First-principles data

compound; symmetry; functional; compression modulus [GPa]; experiment
Ta3Co3GaSn2; Imm2, #44; DFT (r2SCAN); 175; -
Sr2BeSiF2; P63/mmc, #194; r2SCAN+rVV10; 67; -
Pa3C2As; P63/mmc; DFT (r2SCAN); 161; -
MnRhB2; P21/c, #14; DFT (r2SCAN); 235; -
Ti3NbGaGe7; C2, #5; DFT (r2SCAN); 129; -
ordered Na0.5Li1.5CdIn2S5; P21, #4; r2SCAN+rVV10; 44; -
PbAsO2Cl; P212121, #19; DFT (r2SCAN); 24; -
In31NbSe32; R3m, #160; r2SCAN+rVV10; 31; -
NaLa2Lu3; P-3m1, #164; DFT (r2SCAN); 26; -
YCdPSe; P3m1, #156; r2SCAN+rVV10; 69; -
GaSbO4; P21/c, #14; r2SCAN+rVV10; 212; -
Na2ZnSiSe4; I-42m, #121; r2SCAN+rVV10; 34; -
Nb2C; P-3m1, #164; r2SCAN+rVV10; 235; -
Sr2CoMnSi2O10; P21; DFT (r2SCAN); 97; -
Cs4KSnWO3F9; Pm, #6; DFT (r2SCAN); 26; -
FeNi5Rh2; I4/mmm, #139; DFT (r2SCAN); 221; -
RbNaNi2Ir2AlSi3; P4mm; r2SCAN+rVV10; 44; -
Sc2BiSb; R-3m, #166; DFT (r2SCAN); 67; -
CdCN2; R-3m, #166; DFT (r2SCAN); 99; -
LiMg3Ir2GaGe; P-3m1; r2SCAN+rVV10; 95; -
alpha-Fe2SiO4; -; r2SCAN+U; 138; bulk modulus = 134 GPa (295 K, Voigt-Reuss-Hill average of measured elastic constants)
Ca2Hg2N; R-3m, #166; r2SCAN+rVV10; 49; -
Nb6O; Pmma, #51; DFT (r2SCAN); 193; -
Y2AlN3; C2/c; DFT (r2SCAN); 151; -